Computed values

When SrRh2B2N [I4/mmm] is calculated with DFT-HSE06, the density of states within about 0.2 eV of the Fermi energy is 0.137 states/eV per atom, the G_Hill is 73.12 GPa, the modulus of elasticity (Hill average) is 194.3 GPa, the elastic stiffness coefficient c11 is 237.0 GPa, the elastic stiffness coefficient c12 is 188.3 GPa and the elastic stiffness coefficient c13 is 124.8 GPa.
When BaSrTiTe2Se2 [P2_1] is calculated with PBE0+SOC, the calculated E_g is 2.89 eV.
We ran DFT-PBEsol on Rh2NiIn4 [I4/mmm] (remark: without LO-TO splitting) and found that its top zone-centre optical mode is 232 1/cm.
When BN [F-43m] is calculated with r2SCAN50, the calculated E_g is 8.84 eV. In the lab, it shows a band gap of 6.0 eV (cubic, uncertainty 0.5 eV, X-ray emission spectra).
When SrFeRhP2 [I-4m2] is calculated with MACE-MPA-0 (machine-learned potential), the elastic stiffness coefficient c44 is 21.08 GPa, the VRH Poisson's ratio is 0.315, the polycrystalline P-wave velocity is 4.744 km/s, the polycrystalline transverse sound velocity is 2.463 km/s and the Debye temperature derived from elastic moduli is 314.8 K.
We ran PBEsol0 on LiAuH2 [R-3m] (-1% uniaxial deformation along [11-20]) and found that its volume per atom is 10.2 Å³/atom.
When Cs2Ag2TiSe4 [C222] is calculated with DFT-PBEsol, the ΔE_f is -0.95 eV atom⁻¹.
We ran DFT-HSE06 on HfNbCr4 [F-43m] (+3% isotropic strain within the (110) plane) and found that its calculated E_g is 0.00 eV.
When Na5BiF8 [C2/m] (lattice parameters set to Ag5BiF8 values) is calculated with DFT-r2SCAN, the calculated minimum direct band gap is 5.183 eV.
When Sc3Ru2Ni [P4/mmm] is calculated with SevenNet-0 (machine-learned potential), the volume per atom is 16.4 Å³/atom.
We ran DFT-HSE06 on C15 TaCr2 (+1.5% isotropic strain within the (111) plane) (remark: without LO-TO splitting) and found that its top zone-centre optical mode is 405 1/cm.
We ran DFT-r2SCAN on TaV7W2Cr2 [I4mm] and found that its volume per atom is 13.7 Å³/atom.
When NaLiSn2I6 [R3] is calculated with DFT (LDA), the calculated E_g is 1.50 eV.
We ran optB88-vdW+U on BaFeCoP2 [I-4m2] and found that its volume per atom is 17.8 Å³/atom.
We ran DFT (LDA) on B2 nickel monoaluminide ([110]–[001] shear strain: +1.5%) and found that its calculated E_g is 0.00 eV. In the lab, unstrained NiAl (CsCl structure, Pm-3m) shows a band gap of 0 eV (metallic, no gap).
When dhcp palladium is calculated with AM05 (remark: doubtful), the density of states within about 0.2 eV of the Fermi energy is 2.161 states/eV per atom.
When Ba2PtO4 [Pbam] is calculated with DFT-r2SCAN, the ΔE_f is -1.92 eV atom⁻¹.
We ran DFT (LDA) on V5Ge [Cmmm] (at 15 GPa) and found that its volume per atom is 11.9 Å³/atom.
We ran DFT-r2SCAN on Ca4RuN4 [P-1] and found that its ΔE_f is -0.78 eV atom⁻¹.
We ran DFT-PBEsol on TaNb2Mo [Immm] (lattice parameters set to HfNb2Mo values) and found that its intrinsic resistivity at 300 K is 14.6 μΩ·cm.
We ran vdW-DF2 on B2NP [P-4m2] and found that its ΔE_f is -0.33 eV atom⁻¹.
We ran PET-OMat-S+D3(BJ) (machine-learned potential) on GaSeCl [P2_1/m] (lattice parameters set to GaSCl values) (remark: without LO-TO splitting) and found that its top zone-centre optical mode is 413 1/cm.
We ran GFN1-xTB (tight binding) on SiC (silicon carbide) [Pnnm] (P = 9 GPa) and found that its volume per atom is 11.1 Å³/atom. Experiment gives SiC (R3m) at ambient pressure a volume of 10.33 Å³/atom (diffraction).
When BaMg2AgGa [I4mm] is calculated with AM05 (remark: doubtful: it relaxed to a cell whose proportions differ from the given one's by over 8%), the density of states within about 0.2 eV of the Fermi energy is 0.848 states/eV per atom.
We ran DFT-HSE06 on CoAuSn4 [P4/mmm] and found that its elastic stiffness coefficient c33 is 120.9 GPa, its elastic stiffness coefficient c44 is 16.14 GPa, its VRH Poisson's ratio is 0.378, its polycrystalline P-wave velocity is 3.566 km/s, its polycrystalline transverse sound velocity is 1.581 km/s and its Debye temperature derived from elastic moduli is 189.7 K.
We ran MVS on MnHfF6 [R-3] and found that its total magnetic moment per atom is 0.62 Bohr magnetons per atom.
When CaRhZn2 [R3m] is calculated with DFT-PBEsol, the volume per atom is 19.8 Å³/atom.
When AlIn2AuO6 [P-1] is calculated with DFT-r2SCAN, the min. optical phonon freq. at Γ (imag. as negative) is 90.71 1/cm, the average high-frequency dielectric constant is 5.136 and the long-wavelength index of refraction (isotropic average) is 2.266.
When CuTiP2 [P4/nmm] is calculated with DFT-r2SCAN, the intrinsic resistivity at 300 K is 24.8 μΩ·cm.
When PbHgSeTe [Cm] is calculated with DFT-PBEsol, the compression modulus is 38 GPa.
When LaScCu2O4 [P-3m1] is calculated with mBEEF (remark: doubtful), the electron effective mass m* is 1.38 m0.
We ran DFT-PBEsol on CdZn3Se3Te [P3m1] (under uniaxial strain of +1.5% in the [11-20] direction, other dimensions fixed) (remark: without LO-TO splitting) and found that its top zone-centre optical mode is 219 1/cm.